GGA-PBE gives MoAlB MAB phase (space group Cmcm) a ΔEf of -0.45 eV/atom. Measurements on it find a formation enthalpy of -132 kJ/mol (layered orthorhombic MoAlB, ceramic, 298 K, thermal analysis and calorimetry with literature data for MoB and Al).
r2SCAN+D4 predicts that HfMoO4(SeO3) (space group P3) has a ΔEf of -2.21 eV/atom.
r²SCAN gives Hf2(CN2)N2 (space group P21/c) (nonmagnetic calculation) a ΔEf of -1.20 eV/atom.
r²SCAN gives K3MoReO8 (space group R3m) a ΔEf of -2.17 eV/atom.
r2SCAN+rVV10 predicts that MnAsTe3 (space group R-3) has a ΔEf of -0.16 eV/atom.
r2SCAN+D4 gives TiSbI3Cl4 (space group P63mc) a ΔEf of -1.19 eV/atom.
r2SCAN+rVV10 predicts that As2O3 (space group Fdd2) has a ΔEf of -1.27 eV/atom. In experiments on As2O3 (phase not stated), the formation enthalpy is -155 kcal/mol (298 K).
r²SCAN gives Ga2Al4O9 (space group P-3c1) a ΔEf of -2.88 eV/atom.